First-principles data

LuZrInAl in P4mm, fixed HfZrInAl cell by r2SCAN+SOC => DOS near E_F (about ±0.2 eV) 0.801 states/eV per atom, ⟨v_F⟩ 3.336 10⁵ m/s
Ta2Nb3Pd in Cmmm by r²SCAN => bulk modulus K 193 GPa
V3Mo13 in Amm2 by r²SCAN => DOS near E_F (about ±0.4 eV) 0.534 states/eV per atom
MgGa2GeN4 in Pmm2 by PET-OMAD-S (machine-learned potential) => enthalpy of formation -0.6 eV per atom
FrAg2CuTe2 in C2/m by PBEsol => orientationally averaged effective hole mass (harmonic average) 0.468 m0, arithmetic mean of the Voigt and Reuss shear moduli 6.65 GPa, aggregate Young's modulus Y (VRH) 17.10 GPa, Voigt-Reuss-Hill Poisson ratio ν_VRH 0.286, longitudinal acoustic velocity (polycrystalline average) 1.971 km s⁻¹
SnTiBr6 in C2/m by PET-OMat-S+D3(BJ) (machine-learned potential) => min. optical phonon freq. at Γ (imag. as negative) -29.86 cm-1
CrI3 in Pm-3m by PBEsol => V/N 31 Å3/atom
Cs2SrBe2F8 in R-3m by r²SCAN => V/N 16 Å3/atom
Ti2CrRu in Fm-3m by WC (remark: doubtful: it includes the strain energy of another functional's geometry) => enthalpy of formation -0.3 eV per atom
CdMnAu2 in Fm-3m by r²SCAN => DOS near E_F (about ±0.2 eV) 0.339 states/eV per atom, ⟨v_F⟩ 10.85 10⁵ m/s, DOS spin polarization near E_F -24.14 %, arithmetic mean of the Voigt and Reuss shear moduli 23.47 GPa, aggregate Young's modulus Y (VRH) 65.85 GPa, elastic stiffness c11 119.6 GPa
Zr2IrCo in R-3m by r²SCAN => transverse acoustic velocity v_T in polycrystalline form 2.428 km s⁻¹, elastic Debye temperature θ_D 313.8 K
FePd2Se2 in Ibam by HSE06 => computed electronic band gap 0.0 eV
C8H18N2O4 in C2/m, at 1 GPa by G0W0+BSE => E_b (lowest direct exciton) 3.310 eV, RI at 589 nm (incl. excitons) 1.630
Ba2Sc2O5 in P4/mmm by PBEsol => elastic stiffness c33 161.4 GPa, elastic stiffness c44 51.96 GPa, Voigt-Reuss-Hill Poisson ratio ν_VRH 0.321
Ru2MoAl7Co in Cm by r²SCAN => longitudinal acoustic velocity (polycrystalline average) 6.827 km s⁻¹, transverse acoustic velocity v_T in polycrystalline form 3.814 km s⁻¹, elastic Debye temperature θ_D 524.2 K
CsHgN3O6 in R3, -3% biaxial strain in the (0001) plane by PBEsol (remark: doubtful) => orientationally averaged effective hole mass (harmonic average) 1.253 m0
MgC2 in P42/mnm, +0.75% (110) biaxial strain by mTASK (remark: doubtful) => orientationally averaged effective hole mass (harmonic average) 1.349 m0
Cs2PdF3Br in Amm2, -0.75% (001) biaxial strain by HSE06 => computed electronic band gap 3.4 eV
tetragonal YNbO4, +1% (001) biaxial strain by PET-MAD-S 1.6 (machine-learned potential) => V/N 13 Å3/atom [experimental value: unstrained YNbO4 (C2/c): volume = 12.22 Å³/atom (diffraction)]
Na6AsPS8 in Pm, +2% [001] uniaxial strain by PBEsol => strain energy E_s 0.472 meV atom⁻¹, tension-positive uniaxial stress 0.334 GPa
CaAu4Sn in F-43m by MS0 => computed electronic band gap 0.0 eV
InGa5P2Sb4 in P3m1, -1.5% biaxial strain in the (0001) plane by r²SCAN => out-of-plane strain ε_⊥ for the (0001) orientation 0.570 %
CuAl3P2Se2 in P-4m2 by HSE06 => computed electronic band gap 1.9 eV
NbC in P-6m2, +1.6% [0001] uniaxial strain by r²SCAN => strain averaged over the two transverse directions -0.339 %